Formula, Space group, System, Theory, Calculated smallest direct gap [eV], expt.
LaScS3, Cmcm, on the lattice of LaYS3, DD-RSH-CAM, 2.322, -
AgCd2GaSe4, I-42m, -, DFT (LDA), 0.372, "AgCd2GaSe4 (Pmn21): band gap 1.7 eV (293 K, optical absorption edge)"